First-principles data

When CaPb2O2Br2 (#12) is calculated with r2SCAN+rVV10, the average volume per atom is 23.8 Å3/atom.

When Sc2TeI4 (#229) is calculated with r2SCAN+rVV10, the average volume per atom is 38.0 Å3/atom.

When ReIr2 (Cmcm) is calculated with DFT-r2SCAN, the average volume per atom is 14.2 Å3/atom.

We ran DFT-r2SCAN on CsPt5SnTe2 (#63) and found that its average volume per atom is 23.1 Å3/atom.

When Li2Sc6Sb3Se6 (#162) is calculated with DFT-PBEsol, the average volume per atom is 22.6 Å3/atom.

We ran DFT-r2SCAN on K4CaF6 (#167) and found that its average volume per atom is 17.9 Å3/atom.

In the lab, Co2B (I4/mcm) shows a volume of 8.85 Å³/atom (diffraction). When Co2B (#140) is calculated with DFT-r2SCAN, the average volume per atom is 8.6 Å3/atom.

When NbPt (P4/nmm) is calculated with DFT-r2SCAN, the average volume per atom is 16.5 Å3/atom.